First-principles data

1. MgAc2O4 (space group I4/mmm), neutral V_O defect (next to 2 Mg), calculated in a cell of 35 atoms: MS2 calculated largest Eg near the Fermi energy 2.199 eV, calculated E_LUMO − E_HOMO 0.605 eV
2. In6GaP7 (space group P1), neutral V_In defect (site 2 of 3), calculated in a cell of 28 atoms: DFT (PBEsol) calculated largest Eg near the Fermi energy 0.618 eV, calculated E_LUMO − E_HOMO 0.000 eV
3. FrK2As (space group Fm-3m), Ba_K defect, site fraction 1/16: HLE16 calculated largest Eg near the Fermi energy 1.185 eV, calculated E_LUMO − E_HOMO 0.000 eV
4. germanium-III: DFT (PBEsol) calculated largest Eg near the Fermi energy 0.630 eV, calculated E_LUMO − E_HOMO 0.630 eV
5. LiCuGa2Se4 (space group I-42m), Si_Ga defect, site fraction 1/10: DFT-LDA calculated largest Eg near the Fermi energy 0.299 eV, calculated E_LUMO − E_HOMO 0.000 eV
6. strontium orthostannate (space group Cmce): HISS calculated largest Eg near the Fermi energy 5.866 eV, calculated E_LUMO − E_HOMO 5.866 eV; vs lab value: optical gap = 4.6 eV (roughly, at an unstated temperature, by optical absorption)
7. ZnAl4O7 (space group C2/c), neutral O vacancy (site 2 of 4), 48-atom cell: DFT (PBEsol) (remark: doubtful: the cell isn't fully relaxed) calculated largest Eg near the Fermi energy 3.116 eV, calculated E_LUMO − E_HOMO 3.116 eV
8. Ga4BAs5 (space group I-4), neutral Ga_B defect, calculated in a cell of 40 atoms: r2SCAN0 (remark: doubtful: the step to a band edge, which was taken from another method's bands, may not hold here) calculated largest Eg near the Fermi energy 2.805 eV, calculated E_LUMO − E_HOMO 2.805 eV